Calculated properties

TiNb4TaC6 in P1, No. 1, neutral carbon monovacancy (VC) (next to 4 Nb and 2 Ta), 36 atoms/cell
functional: DFT-LDA
DOS within ~0.4 eV of EF: 0.341 states/eV per atom

Hf3VN4 in R-3m, W substituting for Hf (site 1 of 3), 5.56% W
functional: EV93
DOS within ~0.4 eV of EF: 0.409 states/eV per atom

Ni6In2SnSb in Pmm2, No. 25
functional: DFT (PBEsol)
DOS within ~0.4 eV of EF: 0.614 states/eV per atom

Fe2AlB2 in Cmmm, No. 65
functional: HLE17
DOS within ~0.4 eV of EF: 0.265 states/eV per atom
spin polarisation near the Fermi level: -11.84 %
largest single-site spin moment (m_max): 1.630 Bohr magnetons
lab value: ordered moment = 1.4 μB (orthorhombic AlFe2B2 type, for Fe, neutron powder diffraction)

Cu13Zn3 in P-6m2, No. 187, gallium on the zinc site (GaZn) (site 1 of 2), 1 out of 9
functional: hybrid DFT (HSE06)
DOS within ~0.4 eV of EF: 0.226 states/eV per atom

PtPd9Sn2 in P4/mmm, No. 123, bismuth on the tin site (BiSn), 1 out of 4
functional: DFT (PBEsol)
DOS within ~0.4 eV of EF: 0.942 states/eV per atom

Zr2Ti3V3N4 in Pm, B substituting for N (next to 2 Ti and 4 V), 1 in 8
functional: HSE12
DOS within ~0.4 eV of EF: 0.318 states/eV per atom

ordered YTe0.5S0.5 in R3m, No. 160, selenium on the tellurium site (SeTe), 1 out of 13
functional: r²SCAN+SOC
remark: doubtful: the average over energy may be far from the value at the Fermi level itself, and can even change the other way
DOS within ~0.4 eV of EF: 0.287 states/eV per atom